According to PBEsol, Ba4GeP (P4/mmm) (+1.8% shear strain between [110] and [001]) (remark: without LO-TO splitting) has a highest Γ-point phonon frequency of 190 cm^-1.

At the PBEsol level, Be3Zn2SeTe4 (R3m) (-0.75% uniaxial strain along [11-20]) (remark: without LO-TO splitting) shows a highest Γ-point phonon frequency of 522 cm^-1.

According to MACE-MPA-0 (machine-learned potential), ordered In0.25Al0.75Sb0.25As0.75 (Pm) (remark: without LO-TO splitting) has a highest Γ-point phonon frequency of 336 cm^-1.

According to PBEsol, H4NF-III (+1.5% shear strain between [110] and [001]) (remark: without LO-TO splitting) has a highest Γ-point phonon frequency of 3011 cm^-1. When unstrained H4NF (P63mc) is measured, the highest zone-centre phonon is 2876 cm⁻¹ (powder, Raman spectroscopy).

According to MACE-MPA-0 (machine-learned potential), Li3TaSe2Te2 (Cmm2) (remark: without LO-TO splitting) has a highest Γ-point phonon frequency of 347 cm^-1.

At the PBEsol level, MnNi3Ga2 (P-3m1) (+1.5% biaxial strain in the (0001) plane, other dimensions held) (remark: without LO-TO splitting) shows a highest Γ-point phonon frequency of 254 cm^-1.

According to PBEsol, alpha′-Ag3In (+0.5% uniaxial strain along [111]) (remark: doubtful: the k-mesh, or the interpolation on it, may be too coarse; without LO-TO splitting) has a highest Γ-point phonon frequency of 158 cm^-1.

At the PET-OMat-S (machine-learned potential) level, orthorhombic SrCuO2 (+2.4% shear strain between [010] and [001]) (remark: without LO-TO splitting) shows a highest Γ-point phonon frequency of 555 cm^-1. In the lab, unstrained SrCuO2 (Cmcm) shows a highest zone-centre phonon of 580 cm⁻¹ (single crystal, polarized far-infrared reflectivity fit).

At the r²SCAN level, zinc-blende GaSb (+3.6% shear strain between [001] and [110]) (remark: without LO-TO splitting) shows a highest Γ-point phonon frequency of 227 cm^-1. In experiments on GaSb (F-43m), the highest zone-centre phonon is 226 cm⁻¹ (by Raman scattering, on a bulk sample).

At the PET-MAD-S 1.6 (machine-learned potential) level, Li2HgSiSe4 (I-4) (remark: without LO-TO splitting) shows a highest Γ-point phonon frequency of 399 cm^-1.

At the PBEsol level, Hg4Cu (I4/mmm) (remark: without LO-TO splitting) shows a highest Γ-point phonon frequency of 138 cm^-1.

At the HSE06+D3(BJ) level, BrF5 (Cmc21) (at 1.5 GPa) (remark: without LO-TO splitting) shows a highest Γ-point phonon frequency of 722 cm^-1.

According to HSE06, AuLaO2 (R-3m) (remark: without LO-TO splitting) has a highest Γ-point phonon frequency of 641 cm^-1.

According to HSE06, LiAuF4 (I4/mcm) (remark: without LO-TO splitting) has a highest Γ-point phonon frequency of 599 cm^-1.

At the HSE06 level, Cs2ZnCl4 (I4/mmm) (remark: without LO-TO splitting) shows a highest Γ-point phonon frequency of 231 cm^-1.

According to SevenNet-0 (machine-learned potential), Fe2Co3Pd (P4mm) (remark: doubtful: it relaxed to a cell whose proportions differ from the given one's by over 8%; without LO-TO splitting) has a highest Γ-point phonon frequency of 241 cm^-1.